| Formula | Space group | System | Theory | Result | experiment |
|---|---|---|---|---|---|
| antiperovskite AlCLa$_3$ | - | - | MS2 | heat of formation -0.2 eV per atom | - |
| beta-GaN | - | uniaxial strain ε = +1.5% along [111] | r2SCAN | average volume per atom 12 Å^3/atom | unstrained GaN (P63mc): volume = 11.52 Å³/atom (diffraction) |
| B$_3$N$_2$P | Imm2, No. 44 | biaxially strained by -0.5% in the (100) plane | r2SCAN | first-shell B bond distance (max.) 1.666 Å; (100) out-of-plane strain 0.138 % | - |
| CuInS$_4$Si | I-4, No. 82 | - | revM06 | theoretical minimum vertical band gap 4.545 eV | - |
| CdCu$_2$Ti$_6$ | Fmmm, No. 69 | - | PBEsol | heat of formation -0.1 eV per atom | - |
| AlInMgTe$_4$ | I-4, No. 82 | - | rev-vdW-DF2 | average volume per atom 34 Å^3/atom | - |
| Ca$_2$GaPt$_2$ | Immm, No. 71 | - | PBEsol | K$_0$ 89 GPa | - |
| TaIrSn | F-43m | - | PET-OMAD-S (machine-learned potential) | average volume per atom 20 Å^3/atom | - |
| Ti3MoN2 | Imm2 | - | r2SCAN | resistivity ρ at 300 K 88 uOhm cm | - |
| BiSe$_3$Si | R-3, No. 148 | - | r2SCAN+D3(BJ) | theoretical minimum vertical band gap 1.069 eV | - |
| Al2Si2SO5 | Cm | - | HSE06 | D$_{calc}$ 3.144 g/cm^3; mean nearest-neighbour distance 1.753 Å; unit cell dimension a 4.919 Å; lattice parameter b 8.355 Å; c-axis lattice parameter 5.747 Å; cell angle beta (conventional cell) 96.48 deg | - |
| cubic N$_4$Si$_3$ | - | biaxially strained by +3% in the (111) plane | MACE-MPA-0 (machine-learned potential) | lowest ω$_{opt}$(Γ) (< 0 if imaginary) 282.7 cm^-1 | - |